compound; symmetry; case; theory; remark; result; experimental value
Au2Pd6Mn; C2/m; -; PBEsol+SOC; -; "near-Fermi-level density of states (DOS, window half-width ≈ 0.2 eV) 0.879 states/eV per atom; largest on-site spin moment 3.875 Bohr magnetons; max. abs. orbital moment on a single atom 0.013 Bohr magnetons"; -
TaNb3Co4P4; Pm; -; LDA; -; near-Fermi-level density of states (DOS, window half-width ≈ 0.4 eV) 0.705 states/eV per atom; -
ZnAg2GeS2Se2; Fmm2; -; HSE06; -; "mass per unit volume 5.107 g/cm3; ⟨d_NN⟩ 2.372 Å; cell parameter a 7.678 Å; unit cell dimension b 7.920 Å; c 12.32 Å; average Zn-site bond length (4 nearest neighbors) 2.443 Å"; -
Co2SnSeS2; C2/m; -; r2SCAN; -; near-Fermi-level density of states (DOS, window half-width ≈ 0.4 eV) 0.485 states/eV per atom; -
ZnPdZrMg; F-43m; -; PET-OMat-S (machine-learned potential); -; min. optical phonon freq. at Γ (imag. as negative) 100.9 1/cm; -
Sr4Ba2N3H3; C2/m; +1.5% biaxial strain in the (010) plane; HSE06; -; "cell parameter a 6.644 Å; unit cell dimension b 11.31 Å; c 6.772 Å; mass per unit volume 4.374 g/cm3; ⟨d_NN⟩ 2.640 Å; shortest N–neighbor distance in the first coordination shell 2.550 Å"; -
NiCo2MoSi5; Cm; -; r2SCAN; -; "shortest Ni–neighbor distance in the first coordination shell 2.307 Å; d_max from Ni to its first coordination shell 2.408 Å"; -
PdNiCa2O6; R-3; R-3 order with 100% unlike pairs; PET-MAD-S 1.6 (machine-learned potential); -; "transverse acoustic velocity v_T in polycrystalline form 3.308 km s⁻¹; Debye temperature from elastic constants 484.0 K"; -
Pt5Sc4Y; P4/mmm; -; LAK; -; calculated bandgap energy 0.0 eV; -
ordered Cs0.5Rb0.5CaBi; P4mm; -; PBEsol; -; electron band mass 0.16 m_e; -
Nb4Li4SO7; Cm; -; PBEsol; -; volume 10 Å³ per atom; -
Al4CoNb2; Cm; spins alternating (010) planes; PBEsol; -; "near-Fermi-level density of states (DOS, window half-width ≈ 0.4 eV) 0.588 states/eV per atom; largest on-site spin moment 0.497 Bohr magnetons; energy difference ΔE relative to the calculation started from ferromagnetic (FM) order -4.14 meV per Co atom"; -
NpIr2Si2; P4/nmm; +1.5% uniaxial strain along [001]; PBEsol; "not the ground state; without LO-TO splitting"; highest phonon wavenumber at q = 0 (without LO–TO splitting) 449 1/cm; -
Sb6MoO12; R-3; -; PBEsol; -; total (electronic + ionic) dielectric constant 29; -
Pd5Sn2; P4/mmm; -; MACE-MPA-0 (machine-learned potential); -; min. optical phonon freq. at Γ (imag. as negative) 80.54 1/cm; -
rutile niobium dioxide; -; -; r2SCAN; -; volume 12 Å³ per atom; NbO2 (I41/a): volume = 11.72 Å³/atom (diffraction)
HfTi2MoC2N2; C2; C2 order; PET-OMat-S (machine-learned potential); -; ΔE_f -1.1 eV per atom; -
C6H8Cl2N2Pt; P2/c; -; rVV10; doubtful; orientationally averaged effective hole mass (harmonic average) 0.681 m_e; -
Co5Y2P2; P4/mmm; -; LDA; -; ΔE_f -0.7 eV per atom; -
Tl2H4AsPO8; C2; -; r2SCAN; -; ΔE_f -1.5 eV per atom; -
H8NC3Cl; P21/c; -; DD-RSH-CAM; -; calculated bandgap energy 9.3 eV; -
IrRe3; Pm-3m; +2% biaxial strain in the (001) plane, other dimensions held; HSE06; -; calculated bandgap energy 0.0 eV; -
Hf2TiSi2; C2/m; -; PBEsol; -; ΔE_f -0.7 eV per atom; -
ordered Sn0.75Ge0.25O2; Immm; -2.4% biaxial strain in the (001) plane; PBEsol; doubtful: two programs disagree under PBEsol; strain energy E_s 25.60 meV per atom; -